DFT results

| Compound | Space group | System | Method | Remark | Result | experimental value |
|---|---|---|---|---|---|---|
| Ga1 In3 P1 Sb3 | #1 | Si-on-P substitution, site fraction 1/4 | r²SCAN+D3(BJ) | - | calculated widest gap near the Fermi level 0.219 eV; calculated gap between filled and empty levels 0.000 eV | - |
| GaAlTe2 (gallium aluminum telluride) | #187 | Zn-on-Ga substitution, site fraction 1/8 | MN15 | doubtful | calculated widest gap near the Fermi level 0.686 eV; net spin moment of the cell 0.500 μB; largest spin moment on one atom 0.069 μB | - |
| SrY2O4 | Cmcm | Na substituting for Sr, 1 in 4 | HSE12s | - | calculated widest gap near the Fermi level 4.520 eV; calculated gap between filled and empty levels 0.146 eV; net spin moment of the cell 1 μB; largest spin moment on one atom 0.258 μB | undoped SrY2O4 (Pnma): band gap 6.1 eV (vacuum-ultraviolet reflectance) |
| zinc-blende ZnS | #216 | - | HSE06 hybrid DFT | - | calculated widest gap near the Fermi level 3.451 eV; calculated gap between filled and empty levels 3.451 eV | band gap 3.6 eV (sphalerite, at Γ) |
| orthorhombic perovskite potassium metaniobate | - | Cs-on-K substitution, x_Cs = 25% | DSH | - | calculated widest gap near the Fermi level 4.972 eV; calculated gap between filled and empty levels 4.972 eV | - |
| Bi2S2Se | Immm | As substituting for Se, 20% As | HSE06 hybrid DFT | doubtful: the cells may differ in a second way, such as a distortion that only some of them made, so their differences needn't come from the stated change | calculated widest gap near the Fermi level 0.993 eV; calculated gap between filled and empty levels 0.993 eV | - |
| Al5 As7 In3 P1 | #8 | - | HSE06 hybrid DFT | - | calculated widest gap near the Fermi level 1.415 eV; calculated gap between filled and empty levels 1.415 eV | - |
| ilmenite cadmium metastannate | - | Hg-on-Cd substitution, site fraction 1/8 | DFT-LDA | - | calculated widest gap near the Fermi level 0.771 eV; calculated gap between filled and empty levels 0.771 eV | undoped CdSnO3 (ilmenite, R-3): band gap 3.07 eV |
| Hf1 Pt3 S3 Se5 | #8 | neutral Se vacancy defect (site 2 of 5), 24-atom simulation cell | HSE06+D3(BJ) | doubtful: the run may have ended in a false, metastable or unconverged electronic or spin state | calculated widest gap near the Fermi level 0.631 eV; calculated gap between filled and empty levels 0.000 eV | - |
| B1 Ga1 In1 P3 | #44 | neutral Ga-on-P antisite defect (next to 2 B), 30-atom simulation cell | HSE06 hybrid DFT | - | calculated widest gap near the Fermi level 0.858 eV; calculated gap between filled and empty levels 0.858 eV | - |
| ScAlCl6 (scandium aluminum chloride) | #146 | neutral Al-on-Sc antisite defect, 32-atom simulation cell | HSE06 hybrid DFT | - | calculated widest gap near the Fermi level 5.285 eV; calculated gap between filled and empty levels 5.285 eV | - |
| NaSe2 | I-42d | Sr substituting for Na (site 1 of 2), 1 in 16 | HSE06 hybrid DFT | - | calculated widest gap near the Fermi level 1.694 eV; calculated gap between filled and empty levels 0.000 eV | - |